Computed values

Mn<sub>4</sub>Cu<sub>3</sub>AcO<sub>12</sub> (#204) / DFT (r2SCAN) / largest atomic moment: 2.75 μB / magnetisation: 0.59 T / size of the spin polarisation at Fermi level: 100 % / lead of parallel spins over the best other order: 41 meV per magnetic atom
La<sub>3</sub>Te<sub>2</sub>I<sub>5</sub> (#11) / r2SCAN+D4 / volume: 40.4 Å³ per atom
Mg(ClO<sub>4</sub>)<sub>2</sub>·2H<sub>2</sub>O (#12) / DFT (r2SCAN) / electronic permittivity by r2SCAN: 2.29
CrLiTe<sub>2</sub> (#164) / DFT-PBE / magnetic moment: 0.00 μB per atom
Ca<sub>3</sub>BN<sub>3</sub> (#123) / DFT-PBE / volume: 14.8 Å³ per atom; vs experiment: volume = 14.78 Å³/atom (diffraction)
TlCu3Se2 (P-3m1) / r2SCANh / magnetic moment: 0.00 μB per atom
BaTeF<sub>8</sub> (#82) / G0W0 with spin-orbit coupling / calculated band gap: 7.66 eV
marcasite-type OsP<sub>2</sub> / DFT-PBE / shear modulus: 156 GPa / Young's modulus: 375 GPa
BiMg (#166) / r2SCAN+rVV10 / magnetic moment: 0.00 μB per atom
Rh<sub>3</sub>ScB (#25) / DFT (r2SCAN) (remark: the magnetic order is undecided) / magnetic moment: 0.09 μB per atom
CdMgS<sub>2</sub> (#33) / r2SCAN+rVV10 / formation energy: -1.22 eV per atom
CuKAsO<sub>4</sub> (#9) / DFT (r2SCAN) / largest atomic moment: 0.69 μB / magnetisation: 0.11 T / lead of parallel spins over the best other order: 1 meV per magnetic atom
Au<sub>4</sub>RbTe<sub>2</sub> (#164) / r2SCAN+rVV10 / volume: 28.3 Å³ per atom
WLiCsS<sub>4</sub> (#82) / r2SCAN+rVV10 / density: 3.45 g/cm³ / energy above competing phases: 101 meV/atom / cohesive energy: 4.33 eV/atom
ZnLaNTe (#33) / an optimally tuned hybrid (PBE-based, with a spin-orbit correction) / calculated excess of the least direct gap over the band gap, by the optimally tuned hybrid: 0.07 eV
CrB-type NiB, nonmagnetic calculation / DFT (r2SCAN) / bulk modulus: 278 GPa